Simulation summary

Compound & Space group & Case & Functional & Result & experiment \\
\hline
β-H$_2$CdO$_2$ & - & -2.4% biaxial strain parallel to (0001), zero out-of-plane strain & PET-MAD-S 1.6+D3(BJ) (machine-learned potential) & energy relative to the unstrained cell 6.425 meV/atom; mean in-plane stress, positive in tension -4.595 GPa & - \\
half-Heusler HfPtGe & - & - & GW (G0W0 from PBE) & theoretical band gap 1.50 eV & - \\
A15 Ta$_3$Sb & - & - & vdW-DF-cx & volume 18.2 Å³/atom & volume = 18.24 Å³/atom (diffraction) \\
VNb$_2$CN$_2$ & I4/mmm & - & PET-MAD-S 1.6 (machine-learned potential) & volume 10.5 Å³/atom & - \\
Fe$_2$ZrSi$_2$ & I4/mmm & - & PBEsol & density of states within about 0.2 eV of the Fermi level 0.762 states/eV per atom; shear modulus (Hill average) 94.13 GPa; Young's modulus (Hill average) 243.8 GPa; elastic constant C11 300.6 GPa; elastic constant C12 133.5 GPa; elastic constant C13 156.2 GPa & - \\
TaWMoAs$_3$ & P3m1 & in the unit cell of TaWMoP$_3$ & PBEsol & resistivity from phonons at 300 K (in the basal plane) 18.85 μΩ cm; resistivity from phonons at 300 K (along c) 12.55 μΩ cm; electron-phonon coupling constant λ 0.285; electrons' mean free path at 300 K 8.463 nm & - \\
rhombohedral aluminum carbide & R-3m & at p = 5 GPa & PET-OMAD-S (machine-learned potential) & shear modulus (Hill average) 108.4 GPa; Young's modulus (Hill average) 270.6 GPa; elastic constant C11 333.5 GPa; elastic constant C12 152.2 GPa; elastic constant C13 63.88 GPa; elastic constant C33 386.2 GPa & - \\
TiWMoAl5 & P4/mmm & - & PBEsol & bulk modulus 145 GPa & - \\
TaMo$_3$ & Pm-3m & - & EAM (force field) & lowest optical phonon at the zone centre (negative if imaginary) 122.7 cm⁻¹ & - \\
antifluorite sodium sulfide & - & under biaxial strain of +1.5% in the (110) plane & PBEsol & longitudinal speed of sound in a polycrystal 5.246 km/s; transverse speed of sound in a polycrystal 3.103 km/s; elastic Debye temperature 358.2 K & - \\
GaBPSb & P3m1 & -3% [0001] uniaxial strain & HSE06@PBE & theoretical band gap 1.12 eV & - \\
calcite-type magnesium carbonate & - & - & MS2 & electron effective mass 1.20 m_e & - \\
Ca$_3$Ag & Pm-3m & - & PBEsol & bulk modulus 25 GPa & - \\
BaZn2P2 & I4/mmm & - & PBEsol & bulk modulus 62 GPa & - \\
BaAl$_4$ & Fmmm & - & PBEsol & shear modulus (Hill average) 32.20 GPa; Young's modulus (Hill average) 80.93 GPa; highest zone-centre vibration of the computed cell 348.3 cm⁻¹; Poisson's ratio (Hill average) 0.257; longitudinal speed of sound in a polycrystal 5.263 km/s; transverse speed of sound in a polycrystal 3.011 km/s & - \\
B2 CaCd & Pm-3m & - & PBEsol & bulk modulus 36 GPa & - \\